Computed values

Q: What does r2SCAN give for the (0001) surface of Sc2NbC2Se in P-3m1?
A: The E$_{surf}$ is 1.30 J/m2.

Q: What does rev-vdW-DF2 give for Bi$_2$Sb$_2$C$_3$H$_6$Te$_5$Cl$_2$ in P1?
A: The calculated density is 5.21 g/cm3 and the E$_{compound}$ − E$_{competing}$ phases is 27 meV per atom.

When Ca5B3O9F (Cm) is measured, the size of the birefringence is 0.053 (single crystal, at 589 nm).
Task: estimate the r2SCAN, of the electrons alone, at long wavelengths result for Ca$_5$B$_3$O$_9$F in Cm.
Answer: optical birefringence 0.052 and refraction index 1.669

In the lab, SiC (F-43m) shows a thermal conductivity of 5 W/(cm K) (3C, 298 K).
Q: What does r2SCAN give for 3C-SiC in F-43m (temperature: 300, grain: 20)?
A: The LTC in the direction of easiest heat flow at 300 K from the phonon Boltzmann equation at the r2SCAN level is 491.70 W/(m·K), the average LTC at 300 K excluding isotope scattering, from r2SCAN Boltzmann transport calculations is 571.94 W/(m·K), the four-phonon contribution to the total scattering rate of heat-carrying phonons at 300 K (BTE, r2SCAN) is 1.4 %, the thermal-conductivity-weighted median phonon mean free path at 300 K from r2SCAN BTE calculations is 516.1 nm, the lattice thermal conductivity along the a axis at 300 K from the Boltzmann transport equation with r2SCAN is 491.70 W/(m·K) and the BTE-calculated b-direction phonon thermal conductivity κ$_{ph}$ at 300 K in r2SCAN is 491.70 W/(m·K).

Task: estimate the r2SCAN+rVV10 result for Pd$_2$P$_3$S in P2$_1$.
Answer: magnetic moment per atom 0.00 μB/atom

Q: What does Boltzmann equation in the hybrid HSE06 give for Rb$_3$Ca$_2$W$_2$O$_{12}$As in C2/c (temperature: 300)?
A: The directionally averaged HSE06 κ$_L$ at 300 K is 0.86 W/(m·K), the min. principal κ$_L$ (300 K, BTE, HSE06) is 0.68 W/(m·K), the lattice thermal conductivity anisotropy ratio κ$_{max}$/κ$_{min}$ at 300 K (BTE, HSE06) is 1.58, the mean ratio of phonon linewidth to phonon frequency at 300 K from the Boltzmann equation with HSE06 force constants is 4.64 % and the proportion of lattice thermal conductivity due to interband phonon tunnelling at 300 K (Boltzmann transport, HSE06) is 40.49 %.

Q: What does r2SCAN give for AuCu3-type In$_3$Sc in Pm$\bar{3}$m?
A: The rms Fermi velocity is 7.91 10⁵ m/s, the intraband plasma frequency for a-axis polarisation is 6.17 eV, the ω$_p$,b is 6.17 eV and the c-axis plasma energy ħω_p is 6.17 eV.

Task: estimate the r2SCAN+rVV10 result for PdCs$_4$ in Im$\bar{3}$m.
Answer: signed spin polarisation of the current (majority +, minority −) 0.00 %, rms Fermi velocity 3.04 10⁵ m/s, ħω_p (minimum over directions) 1.17 eV, ρλ product 111.8 10⁻¹⁶ Ω m², ρλ along the best axis 111.8 10⁻¹⁶ Ω m² and ρ$_{0λ}$ along the worst transport axis 111.8 10⁻¹⁶ Ω m²

Task: estimate the r2SCAN+rVV10 result for the (10$\bar{1}$0) surface of Os$_3$PaB in P$\bar{6}$m2.
Answer: E$_{surf}$ 2.49 J/m2

Task: estimate the r2SCAN result for NbSc$_4$P$_5$ in I4/mmm.
Answer: magnetic moment per atom 0.00 μB/atom

Q: What does r2SCAN+U give for IrRhPtNiO$_6$ in R3?
A: The atomic volume is 10.7 A^3/atom.

Task: estimate the phonons at Γ and the response to a field (r2SCAN+rVV10) result for ordered SnTe$_{0.5}$Se$_{0.5}$ in P2$_1$/c (temperature: 600, bands: hse06, carriers: electrons, doping: 19).
Answer: static dielectric constant ε$_s$ (AMSET input) 35.0 and effective polar-optical-phonon (POP) energy 18 meV

Task: estimate the r2SCAN result for BiSnRb in Pnma.
Answer: magnetic moment per atom 0.00 μB/atom

Q: What does r2SCAN+rVV10 give for PrLiTe in I4/mmm (remark: 4f moments left out)?
A: The magnetic moment per atom is 0.00 μB/atom.

Q: What does r2SCAN give for the (120) surface of Ru$_2$NbTi in Cmmm?
A: The E$_{surf}$ is 2.25 J/m2.

Q: What does the Bethe-Salpeter equation (on r2SCAN's bands) give for RhNa$_9$Si$_6$O$_{18}$ in Pc?
A: The E$_b$^BSE (lowest singlet exciton) is 3.016 eV, the ΔE$_{ST}$ is 554.2 meV and the splitting between the lowest singlet and the first non-dark singlet is 2604 meV.

Measurements on HfO2 (Fm-3m) find a volume of 11.15 Å³/atom (diffraction).
Q: What does a learned potential, at 300 K with vibrations, on a structure that the potential relaxed and DFT didn't give for HfO2 in P21/c?
A: The MLIP atomic volume at 300 K with phonon contributions is 11.55 A^3/atom.

Q: What does r2SCAN give for ZrGeO$_4$ in I4$_1$/amd?
A: The calculated density is 5.35 g/cm3, the E$_{compound}$ − E$_{competing}$ phases is 20 meV per atom and the cohesive energy (E$_{coh}$) is 6.27 eV atom⁻¹.

Q: What does r2SCAN give for K5Na2LiSi8 in P21?
A: The calculated density is 1.71 g/cm3, the E$_{compound}$ − E$_{competing}$ phases is 25 meV per atom and the cohesive energy (E$_{coh}$) is 2.96 eV atom⁻¹.

Task: estimate the AMSET without the carriers' screening of phonons (r2SCAN's bands fitted to HSE06's, with spin-orbit coupling) result for InSbTeSe$_2$ in R3m (temperature: 900, bands: hse06, carriers: holes, doping: 19).
Answer: Fröhlich scattering fraction for holes in the impurity-free crystal at 900 K 86 %, intrinsic hole–polar-phonon scattering rate at 900 K 234.9 per ps and p-type Seebeck coefficient S (10¹⁹ cm⁻³, 900 K, AMSET) 378 uV/K

Task: estimate the r2SCAN result for the (01$\bar{1}$2) surface of SiBCP in R3m (remark: may be polar).
Answer: E$_{surf}$ 2.20 J/m2

Q: What does r2SCAN+rVV10 give for LiGa6Si in Imm2?
A: The modulus of rigidity is 37 GPa and the Young's modulus is 91 GPa.

Task: estimate the r2SCAN+U result for Ti$_2$CrMg$_2$O$_8$ in P2$_1$/c (remark: the magnetic order is undecided).
Answer: maximum local magnetic moment 1.92 Bohr magnetons, magnetisation μ$_{0M}$ 0.18 T and energy by which FM order is favored over the best competing order 0.0 meV per magnetic atom

Q: What does r2SCAN+rVV10 give for Ga$_4$Cd$_3$Ag$_3$Te$_{10}$ in R32?
A: The calculated density is 6.15 g/cm3 and the cohesive energy (E$_{coh}$) is 2.84 eV atom⁻¹.